Simulation summary

| Formula | Space group | System | Method | Remark | Result | expt. |
|---|---|---|---|---|---|---|
| BaCoO2 | P4/nmm | - | rigid-ion Morse (force field) | not the ground state | atomic volume 15.2 Å³/atom | BaCoO2 (P3121): volume = 16.62 Å³/atom (diffraction) |
| Pt2TiS2Se4 | P3m1 | - | r²SCAN+rVV10 | doubtful: it includes the strain energy of another functional's geometry | ΔE_f -0.77 eV/atom | - |
| ordered Mg0.25Cd0.75Se | P-4m2 | - | HSE06 hybrid DFT | - | calculated VBM–CBM gap 1.91 eV | - |
| CsMg2I5 | C2 | - | HSE06 hybrid DFT | - | ΔE_f -1.39 eV/atom | - |
| nickel(II) niobate (NiNb2O6) | P42/mnm | - | N12 | - | maximum site-projected spin moment 1.493 μB | - |
| NbPtNi2Al4 | R3m | - | SevenNet-0 (machine-learned potential) | - | atomic volume 13.9 Å³/atom | - |
| Ni3Pd3Pt2 | Pmmm | constrained to the Fe2Pd3Ni3 lattice | GAM | - | magnetization M 0.50 μB per atom | - |
| PbCu2BeSe4 | Aem2 | - | HSE06 hybrid DFT | - | N(E) within ~0.4 eV of E_F 0.137 states/eV per atom | - |
| KLi2LaBi2 | P-3m1 | - | DFT (PBEsol) | - | ΔE_f -0.71 eV/atom | - |
| CoRu3Hf4 | Pmmm | - | DFT (PBEsol) | - | magnetization M 0.08 μB per atom | - |
| MnCaSb2 | P4/nmm | - | DFT (PBEsol) | - | Hill-averaged shear modulus G_H 12.73 GPa; Young's modulus (Voigt–Reuss–Hill average) 35.02 GPa; maximum site-projected spin moment 3.439 μB; ν_VRH 0.376 | - |
| Zr3Rh2Ga4 | P-6 | at 8 GPa | r²SCAN+SOC | - | atomic volume 16.3 Å³/atom | - |